- antifluorite sodium telluride, -1.6% biaxial strain in the (001) plane: PBE0@PBE calculated bandgap 3.57 eV
- TiGe (P63mc), on the lattice of SnGe: HSE calculated bandgap 1.04 eV
- aluminum hydride (AlH3) (R-3c): GGA-PBEsol calculated bandgap 2.37 eV; vs measured: optical gap = 3.72 eV (powder, UV-vis diffuse reflectance absorption edge)
- Al3P2As (Imm2): TPSS calculated bandgap 1.54 eV
- AlBN2 (P3m1): HSE calculated bandgap 5.47 eV
- potassium tantalate (KTaO3) (Pm-3m), -4.5% uniaxial strain along [001]: GW (G0W0 from PBE) calculated bandgap 3.24 eV; vs measured: KTaO3 (Pm-3m): band gap = 3.5 eV (n-type)
- ordered Ge0.75Si0.25 (P-4m2), +3% uniaxial strain along [001]: GGA-PBE calculated bandgap 0.00 eV
- LiCdN (F-43m), on the lattice of LiZnN: r2SCAN+D3(BJ) (remark: doubtful: so small a gap may close between the k-points) calculated bandgap 0.06 eV
- GaAlO3 (R3m), +0.5% biaxial strain in the (0001) plane: HSE06@PBE calculated bandgap 3.65 eV; vs measured: GaAlO3 (alloy, R-3c): band gap = 6.45 eV (film, XPS energy-loss onset)
- ordered Sc0.5In0.5N (P4/mmm), 1 + 1 superlattice: HSE03 calculated bandgap 1.48 eV
- KLi2Sb (Fm-3m): GW (G0W0 from PBE) calculated bandgap 2.28 eV
- half-Heusler ZrCoBi: r²SCAN calculated bandgap 1.15 eV
- half-Heusler HfPtGe (F-43m): HSE06@PBE calculated bandgap 1.39 eV
- B2 ruthenium aluminide (Pm-3m), +2.4% biaxial strain in the (001) plane: GGA-PBEsol calculated bandgap 0.00 eV; vs measured: unstrained RuAl (Pm-3m): band gap = 0 eV (metallic, no gap)
- Sc3AgN (Pm-3m), on the lattice of Sc3InN: r²SCAN calculated bandgap 0.00 eV
- NaNCSe (R3m): WC calculated bandgap 3.17 eV
- CrB-type tantalum monoboride: BLYP calculated bandgap 0.00 eV; vs measured: band gap = 0 eV (a metal, no gap)
- MoTaC2 (R3m): GGA-PBEsol calculated bandgap 0.00 eV
- Na3OI (Pm-3m): GGA-PBEsol calculated bandgap 2.07 eV
- matlockite-type SrFBr: HSE06@PBE calculated bandgap 6.40 eV
- MgZnO2 (P-6m2), +1% biaxial strain in the (0001) plane: HSE06@PBE calculated bandgap 2.91 eV; vs measured: Mg0.5Zn0.5O (alloy): band gap = 4.5 eV (film, metastable solid solution)
- LiZnN (F-43m): GW (G0W0 from PBEsol) calculated bandgap 1.53 eV; vs measured: band gap = 1.91 eV (at an unstated temperature)
- nickeline (nickel arsenide) (P63/mmc), +2% biaxial strain in the (11-20) plane: LDA calculated bandgap 0.00 eV; vs measured: unstrained NiAs (niccolite, P63/mmc): band gap = 0 eV (metallic, no gap)
- fluorite-type niobium dihydride (Fm-3m): GGA-PBEsol calculated bandgap 0.00 eV